Calculated properties

cubic zirconium oxide by r²SCAN => volume 11.0 Å³ per atom [lab value: volume = 11.34 Å³/atom (diffraction)]
In2 Pd1 (R3m) by PW91 => density of states within about 0.2 eV of the Fermi level 0.424 states/eV per atom, mean Fermi velocity 7.519 10⁵ m/s
Ag2 Cd1 Sn1 (Fm3̄m) by GGA-PBE => lowest optical phonon at the zone centre (negative if imaginary) 76.15 cm⁻¹
Hf3TiN4 (Pm-3m), +1.5% biaxial strain in the (001) plane by PET-OMAD-S (machine-learned potential) => energy relative to the unstrained cell 8.791 meV/atom, mean in-plane stress, positive in tension 8.312 GPa